According to LDA+SOC, NiPt5Fe2 (I4/mmm) has a near-Fermi-level density of states (DOS, window half-width ≈ 0.2 eV) of 1.200 states/eV per atom, a largest local spin magnetic moment μ$_{spin}$ of 3.006 Bohr magnetons and a maximum absolute local orbital moment of 0.084 Bohr magnetons.

According to r²SCAN, SiGe (Imm2) (-0.8% biaxial strain in the (001) plane) has a cell length a of 3.887 angstrom, a cell length b of 6.723 angstrom, a unit cell dimension c of 6.822 angstrom, a crystallographic density D$_{x}$ of 3.752 g/cm^3, a ⟨d$_{NN}$⟩ of 2.368 angstrom and a smallest first-neighbour distance of germanium of 2.376 angstrom.

At the GGA-PBEsol level, monoclinic Sc$_{3}$BiAs$_{4}$O$_{16}$ (No. 3) shows a polycrystalline longitudinal sound velocity of 6.170 km s⁻¹, a transverse wave speed c$_{T}$ in a polycrystalline solid of 3.002 km s⁻¹ and an elastic Debye temperature θ$_{D}$ of 448.7 K.

At the DFT-LDA level, rhombohedral Sb$_{2}$S$_{2}$Se (No. 166) (remark: doubtful: it relaxed to a cell whose proportions differ from the given one's by over 8%) shows a shear modulus (VRH average) of 32.36 GPa, an aggregate Young's modulus Y (VRH) of 80.27 GPa, an elastic stiffness constant C$_{11}$ of 107.8 GPa, an elastic stiffness constant C$_{12}$ of 32.05 GPa, an elastic stiffness constant C$_{13}$ of 33.71 GPa and an elastic stiffness constant C$_{33}$ of 63.15 GPa.

According to HSE, cubic Mg$_{2}$NiAg (No. 225) (constrained to the Mg$_{2}$PtAg lattice) has a near-Fermi-level density of states (DOS, window half-width ≈ 0.2 eV) of 0.335 states/eV per atom and a largest local spin magnetic moment μ$_{spin}$ of 0.001 Bohr magnetons.

At the HSE level, Rb5NaC2O6F2 (Pm) shows an average volume per atom of 18.9 A^3/atom.

At the r²SCAN level, orthorhombic BaPdGe$_{3}$ (No. 42) shows a near-Fermi-level density of states (DOS, window half-width ≈ 0.4 eV) of 0.336 states/eV per atom and a Γ-point frequency of the computational cell's topmost phonon branch of 207.6 cm-1.

At the HSE level, SrCuBi (P63/mmc) shows an average volume per atom of 27.8 A^3/atom.

At the PET-OMat-S (machine-learned potential) level, rhombohedral SrSi$_{2}$ (strontium disilicide) (No. 166) shows an E$_{f}$ of -0.35 eV atom⁻¹. Experiment gives SrSi2 (I41/amd) a formation enthalpy of -120.9 kJ/mol (298 K, Knudsen effusion mass spectrometry and weight loss).

According to HSE06+D3, trigonal Hf$_{2}$TiS$_{6}$ (No. 164) (biaxially strained by +2% in the (0001) plane, cell otherwise fixed) (remark: without LO-TO splitting) has a highest-frequency Γ mode without LO–TO splitting of 355 cm-1.

At the HSE level, orthorhombic Li$_{3}$RhO$_{4}$ (No. 65) shows a total magnetic moment per atom of 0.00 μB/atom.

At the GGA-PBEsol level, tetragonal MoGe (No. 129) (remark: without LO-TO splitting) shows a highest-frequency Γ mode without LO–TO splitting of 250 cm-1.

According to HSE, tetragonal MgHgZn$_{2}$Te$_{4}$ (No. 115) (constrained to the CdHgZn$_{2}$Te$_{4}$ lattice) has a ⟨d$_{NN}$⟩ of 2.721 angstrom and a ⟨d$_{NN}$⟩ (Mg site, 4-fold coordination) of 2.796 angstrom.

According to PET-OMat-S (machine-learned potential), cubic NiAu$_{2}$Zn (No. 225) has an E$_{f}$ of -0.11 eV atom⁻¹.

According to r²SCAN, In4GaAs5 (I-4) has an average volume per atom of 27.2 A^3/atom.

At the GGA-PBEsol level, monoclinic NaS$_{2}$F$_{2}$ (No. 12) shows a near-Fermi-level density of states (DOS, window half-width ≈ 0.2 eV) of 0.082 states/eV per atom, a shear modulus (VRH average) of 15.87 GPa, an aggregate Young's modulus Y (VRH) of 40.23 GPa, a Poisson's ratio (Hill) of 0.268, a polycrystalline longitudinal sound velocity of 4.438 km s⁻¹ and a transverse wave speed c$_{T}$ in a polycrystalline solid of 2.500 km s⁻¹.

According to SCAN0, tetragonal Na$_{2}$MgH$_{4}$ (No. 139) (remark: doubtful: the cell isn't fully relaxed) has a calculated band gap of 5.63 eV.

At the PBE0 level, tetragonal perovskite barium metaplumbate shows a calculated minimum direct energy gap of 1.024 eV.

At the r²SCAN level, rutile-type ruthenium dioxide (uniaxially strained by +0.5% along [100]) (remark: doubtful: the k-mesh, or the interpolation on it, may be too coarse) shows a dimensionless electron–phonon coupling λ$_{el}$-ph of 0.655.

At the HSE level, SrZn2GaGe (I4mm) (remark: without LO-TO splitting) shows a highest-frequency Γ mode without LO–TO splitting of 219 cm-1.

At the SevenNet-l3i5 (machine-learned potential) level, In4Sb3P (Cm) shows a lowest optical-branch frequency at the BZ center (negative for an imaginary mode) of 31.88 cm-1.

At the PBEsol+SOC level, L12 MgAl$_{3}$ (constrained to the MgGa$_{3}$ lattice) (remark: doubtful) shows a ⟨v$_{F}$⟩ of 12.72 10⁵ m/s.

According to HSE, tetragonal Sc$_{3}$Cu$_{2}$Zn (No. 123) has a lowest optical-branch frequency at the BZ center (negative for an imaginary mode) of 104.4 cm-1.

At the vdW-DF2 level, triclinic Ag$_{4}$Sn$_{2}$S$_{2}$Te$_{3}$Se (No. 1) shows an average volume per atom of 33.2 A^3/atom.

According to B3LYP, orthorhombic SrPtO$_{3}$ (No. 63) has a calculated minimum direct energy gap of 3.059 eV.

At the r²SCAN level, trigonal YCu$_{3}$As$_{2}$ (No. 164) shows an average volume per atom of 16.2 A^3/atom.

According to r²SCAN, orthorhombic NaIn$_{2}$I$_{3}$ (No. 71) (biaxially strained by -3% in the (010) plane) has a cell length a of 4.581 angstrom, a cell length b of 6.912 angstrom, a unit cell dimension c of 14.31 angstrom, a crystallographic density D$_{x}$ of 4.642 g/cm^3, a ⟨d$_{NN}$⟩ of 3.236 angstrom and a smallest first-neighbour distance of sodium of 3.136 angstrom.

At the r²SCAN level, monoclinic BaSr$_{2}$CaTe$_{4}$ (No. 10) (biaxially strained by +1% in the (100) plane) shows a cell length a of 8.181 angstrom, a cell length b of 4.803 angstrom, a unit cell dimension c of 8.325 angstrom, a crystallographic density D$_{x}$ of 4.655 g/cm^3, a ⟨d$_{NN}$⟩ of 3.346 angstrom and a smallest first-neighbour distance of tellurium of 3.316 angstrom.

According to GGA-PBEsol, cubic Nb$_{2}$MoPt (No. 225) (remark: without LO-TO splitting) has a highest-frequency Γ mode without LO–TO splitting of 207 cm-1.

According to GGA-PBEsol, KNaCd2Bi2 (P4mm) has a shear modulus (VRH average) of 9.15 GPa, an aggregate Young's modulus Y (VRH) of 24.06 GPa, an elastic stiffness constant C$_{11}$ of 48.03 GPa, an elastic stiffness constant C$_{12}$ of 14.28 GPa, an elastic stiffness constant C$_{13}$ of 13.67 GPa and an elastic stiffness constant C$_{33}$ of 24.97 GPa.

At the PET-OMat-S+D3(BJ) (machine-learned potential) level, rhombohedral Cd$_{2}$Pb$_{2}$SnS$_{5}$ (No. 160) shows an average volume per atom of 23.1 A^3/atom.

According to DFT-LDA, Na2CaGeCl6 (R3) (-2.25% biaxial strain in the (0001) plane) has a ⟨ε$_{∞}$⟩ of 3.386, a n$_{avg}$ (long-wavelength limit, mean over directions) of 1.840 and a refractive index difference n$_{e}$ − n$_{o}$ of 0.024.